Calculated properties

compound & symmetry & system & theory & remark & highest phonon wavenumber at q = 0 (without LO–TO splitting) [cm^-1] & measured \\
\hline
ordered Si$_{0.5}$Ge$_{0.5}$ & F$\bar{4}$3m & fixed SiSn cell & GFN1-xTB (tight binding) & without LO-TO splitting & 233 & Si0.5Ge0.5 (diamond-type random alloy, Fd-3m): highest zone-centre phonon = 490 cm⁻¹ (film, 300 K, Raman scattering) \\
cubic WO$_{3}$ & - & -1.5% biaxial strain parallel to (001) & DFT (PBEsol) & without LO-TO splitting & 639 & - \\